Simulation summary

rhombohedral ScFeO3 (R-3), cell parameters taken from GaFeO3
functional: DFT (PBE)
largest spin moment on one atom: 3.620 μB
observed: unstrained ScFeO3 (R3c): ordered moment = 3.71 μB (for Fe, roughly, at 5 K)

paraelectric hexagonal YMnO3 (P6_3/mmc)
functional: rSCAN
largest spin moment on one atom: 3.759 μB
observed: YMnO3 (hexagonal P6_3cm, P63cm): ordered moment = 3 μB (for Mn, approximate value, below Neel temperature, neutron diffraction)